{"formula": "NbPS", "sg": "No. 71", "measured": "volume 16.08 Å³/atom (diffraction)", "xc": "DFT (r2SCAN)", "V/N [Å^3/atom]": 16.4}
{"formula": "Al4Si3", "sg": "P4/mmm", "xc": "DFT (r2SCAN)", "total magnetic moment per atom [μ_B/atom]": 0.00}
{"formula": "Li4TiMo12S16", "sg": "P-1", "xc": "DFT (r2SCAN)", "formation energy [eV atom⁻¹]": -1.00}
{"formula": "ZrAu2Al2", "sg": "No. 129", "xc": "DFT (r2SCAN)", "crystal density [g/cm^3]": 9.87, "energy relative to competing phases [meV/atom]": 53, "cohesive energy [eV atom⁻¹]": 4.49, "electronic density of states at the Fermi level N(EF) [per eV per atom]": 0.37}
{"formula": "CuInZrTe4", "sg": "Cmcm", "xc": "r2SCAN+rVV10", "V/N [Å^3/atom]": 30.3}
{"formula": "MnCo3B4", "sg": "Pm", "case": "(012) surface", "xc": "DFT (r2SCAN)", "surface formation energy [J m-2]": 2.04}
{"formula": "Sc2GaTiO6", "sg": "No. 163", "xc": "r2SCAN+U", "formation energy [eV atom⁻¹]": -3.30}
{"formula": "KLaTc2O6", "sg": "Pmn21", "case": "(210) surface", "xc": "DFT (r2SCAN)", "surface formation energy [J m-2]": 1.42}
{"formula": "Ti3Nb2Mn5", "sg": "I4/m", "xc": "DFT (r2SCAN)", "formation energy [eV atom⁻¹]": -0.07}
{"formula": "MgCo", "sg": "No. 123", "xc": "DFT (r2SCAN)", "computed band gap Eg [eV]": 0.00}
{"formula": "pyrite iron disulphide", "measured": "bulk modulus 143 GPa (pyrite, 298 K, DAC XRD compression)", "xc": "DFT (r2SCAN)", "bulk elastic modulus [GPa]": 155}
{"formula": "Cu2FeF6", "sg": "No. 2", "xc": "r2SCAN+U", "V/N [Å^3/atom]": 14.1}
{"formula": "calcite-type aluminium orthoborate", "sg": "No. 167", "xc": "diffusion Monte Carlo on cohesion (with LDA's fixed nodes)", "atomisation energy per atom calculated with diffusion QMC [eV atom⁻¹]": 6.60}
{"formula": "aluminum orthophosphate", "sg": "No. 6", "measured": "AlPO4 (phase not stated): density 2.56 g/cm³ (296 K)", "xc": "DFT (r2SCAN)", "crystal density [g/cm^3]": 2.44, "energy relative to competing phases [meV/atom]": 75, "cohesive energy [eV atom⁻¹]": 5.84}
{"formula": "HfWO5", "sg": "No. 2", "xc": "DFT (r2SCAN)", "total magnetic moment per atom [μ_B/atom]": 0.00}
{"formula": "trilithium nitride", "sg": "No. 191", "xc": "DFT (r2SCAN)", "total magnetic moment per atom [μ_B/atom]": 0.00}
{"formula": "ZrRuP2", "sg": "No. 71", "xc": "r2SCAN+rVV10", "crystal density [g/cm^3]": 6.77, "energy relative to competing phases [meV/atom]": 184, "cohesive energy [eV atom⁻¹]": 5.88, "electronic density of states at the Fermi level N(EF) [per eV per atom]": 0.28}
{"formula": "Sc8O7", "sg": "No. 13", "xc": "DFT (r2SCAN)", "computed band gap Eg [eV]": 0.00}
{"formula": "HfVFe", "sg": "Imma", "xc": "r2SCAN+rVV10", "V/N [Å^3/atom]": 15.1}
{"formula": "SrGaS3", "sg": "No. 61", "xc": "r2SCAN+rVV10", "total magnetic moment per atom [μ_B/atom]": 0.00}
{"formula": "SrLaCoSbO6", "sg": "R3", "xc": "r2SCAN+U", "total magnetic moment per atom [μ_B/atom]": 0.00}
{"formula": "WMn2B2", "sg": "No. 38", "xc": "DFT (r2SCAN)", "rigidity modulus [GPa]": 173, "E [GPa]": 414}
{"formula": "Mg6CrO7", "sg": "No. 12", "xc": "DFT (r2SCAN)", "rigidity modulus [GPa]": 118, "E [GPa]": 286}
{"formula": "LaGa2P3", "sg": "No. 11", "xc": "r2SCAN+rVV10", "crystal density [g/cm^3]": 4.77, "energy relative to competing phases [meV/atom]": 162, "cohesive energy [eV atom⁻¹]": 4.28, "electronic density of states at the Fermi level N(EF) [per eV per atom]": 0.14}
{"formula": "AsSe2", "sg": "No. 5", "xc": "r2SCAN+rVV10", "V/N [Å^3/atom]": 26.5}
{"formula": "manganese monophosphide", "sg": "No. 62", "measured": "band gap 0 eV (a metal, no gap)", "xc": "DFT-PBEsol", "computed band gap Eg [eV]": 0.00}
{"formula": "Sc2MgFeRh2", "sg": "No. 164", "case": "double counting: fixed, bands: r2scan, kelvin: 600", "xc": "r2SCAN+DMFT at 600 K with a fixed double counting, paramagnetic", "Eg (DMFT, paramagnetic) [eV]": 0.0, "DMFT mass enhancement": 1.48, "DMFT Sommerfeld coefficient per mole of formula units [mJ/(mol K²)]": 13.6, "DMFT long-time local moment along one axis in the paramagnetic state, maximum over sites [Bohr magnetons]": 0.66, "highest DMFT-calculated instantaneous local moment along the quantization axis [Bohr magnetons]": 1.70}
{"formula": "Cu4TaO4", "sg": "No. 3", "xc": "DFT (r2SCAN)", "formation energy [eV atom⁻¹]": -1.41}
{"formula": "Bi2B6O9(1 0 1) slab", "sg": "No. 5", "xc": "r2SCAN+rVV10", "remark": "may be polar", "surface formation energy [J m-2]": 0.81}
{"formula": "Na7BiSn2O10", "sg": "C2", "case": "start: HSE06", "xc": "G0W0@HSE06", "lowest direct HSE06+G0W0 bandgap [eV]": 3.52, "minimum direct gap minus fundamental gap (G0W0 on HSE06) [eV]": 0.11}
{"formula": "Li8Fe7CoAs8", "sg": "No. 115", "case": "double counting: fixed, bands: r2scan, kelvin: 600", "xc": "r2SCAN+DMFT at 600 K with a fixed double counting", "share of the density of states projected onto magnetic ions at the poorer gap edge in dynamical mean-field theory (0 if there is no gap or a wide band sets it) [%]": 0.00}
{"formula": "Ba2CeZrO6", "sg": "R-3", "xc": "hybrid DFT (HSE06)", "computed band gap Eg [eV]": 4.27}